Computed values

At the GGA-PBEsol level, α-Hf shows an electronic DOS in a window of about ±0.4 eV centered on the Fermi energy of 0.922 states/eV per atom. According to rev-vdW-DF2, ordered SnS0.25Se0.75 (space group Pm, monoclinic) has a hole effective mass mh* harmonically averaged over directions of 0.466 m₀. According to LAK, ordered ZnS0.5Se0.5 (space group P-4m2, tetragonal) has a hole effective mass mh* harmonically averaged over directions of 0.380 m₀. At the GW (G₀W₀@PBEsol) level, Mo2W2S4Se3Te (space group Pm, monoclinic) (1 + 1 superlattice) shows a computed band gap of 1.15 eV. At the GGA-PBEsol level, Sn2Pb2Se2TeS (space group P4/mmm, tetragonal) (1 + 1 superlattice) (remark: doubtful: it includes the strain energy of another functional's geometry) shows a formation energy of -0.40 eV/atom. At the GGA-PBEsol level, CsTaS3 (space group P63mc, hexagonal) shows a formation energy of -1.17 eV/atom. At the PET-MAD-S 1.6 (machine-learned potential) level, chalcopyrite ZnSnAs2 (space group I-42d, tetragonal) shows a formation energy of -0.26 eV/atom. As measured, it has a formation enthalpy of -58.6 kJ/mol, or -0.152 eV/atom. At the rVV10 level, a two-dimensional crystal of ScGe2SbS5 (remark: doubtful) shows an ionization energy of 6.67 eV. According to GGA-PBEsol, Mn2FeCoPt2Ni2 (space group P4mm) (2 + 2 superlattice) has a cell volume per atom of 12.5 Å3/atom. According to DFT-LDA, a two-dimensional crystal of Bi2S3 (remark: doubtful: it includes the strain energy of another functional's geometry) has a formation energy of -0.40 eV/atom. At the DFT-LDA level, PtNiGe2 (space group Pmc21, orthorhombic) shows a formation energy of -0.38 eV/atom. According to revPBE, MgZnSi2O6 (space group Cm, monoclinic) (1 + 1 superlattice) has a conduction-band effective mass of 0.33 m₀. At the PET-MAD-S 1.6+D3(BJ) (machine-learned potential) level, Mo2TeSSe2 (space group R3m, rhombohedral) (1 + 1 superlattice) shows a cell volume per atom of 21.0 Å3/atom. According to r2SCAN meta-GGA, AuCuSn2 (space group Pmma, orthorhombic) has an electronic DOS in a window of about ±0.4 eV centered on the Fermi energy of 0.352 states/eV per atom. At the GGA-PBE level, FeB (space group Pnma, orthorhombic) shows an electronic DOS in a window of about ±0.4 eV centered on the Fermi energy of 0.777 states/eV per atom, a spin polarization near the Fermi level of -65.53 % and a largest local magnetic moment (spin contribution) of 1.184 Bohr magnetons. In experiments on it, the ordered moment is 1.1 μB (for Fe, 4 K, magnetisation). According to GGA-PBEsol, AlB2P2As (space group I-4m2, tetragonal) has a crystal density of 3.421 g/cc, a mean nearest-neighbour distance of 2.083 Å, an a-axis length of 3.439 Å, a cell parameter along the c axis of 15.22 Å and a mean bond length at the Al site for 4-fold coordination of 2.311 Å.